DFT results

SrPbCuO2F2 [#63]; DFT (PBEsol); volume: 14.5 Å³/atom
Cu3Au-type VIr3; SOGGA; volume: 13.6 Å³/atom [observed: volume = 13.83 Å³/atom (diffraction)]
Cu4CrFeSn2S8 [#119]; MACE-MPA-0 (machine-learned potential); volume: 20.4 Å³/atom
Pt4Cu3Sn [I4/mmm]; DFT (PBEsol); volume: 14.2 Å³/atom
La4In2O [#139]; HISS; volume: 30.4 Å³/atom
W2Mo3 [I4/mmm]; r2SCAN meta-GGA; volume: 15.7 Å³/atom
MnFe3 [#194]; SevenNet-0 (machine-learned potential); volume: 10.7 Å³/atom
CuIn6Bi [P4/mmm]; DFT (PBEsol); volume: 24.2 Å³/atom
Ag4Cu [C2/m]; r2SCAN meta-GGA; volume: 16.1 Å³/atom
Sn3SiO8 [#115]; DFT (PBEsol); volume: 25.4 Å³/atom
VFe2Pt3 [#123]; r2SCAN meta-GGA; volume: 13.9 Å³/atom
MgCd3Zn2Te6 [#8]; DFT (PBEsol); volume: 31.9 Å³/atom
Ba2Sr2Zn [#139]; DFT (PBEsol); volume: 44.9 Å³/atom
Mg5S3Se2 [#71]; HSE06 hybrid DFT; volume: 18.7 Å³/atom
Hg4SeSTe2 [#5]; DFT-LDA; volume: 29.9 Å³/atom
HfTe3Se [#40]; HSE06 hybrid DFT; volume: 30.0 Å³/atom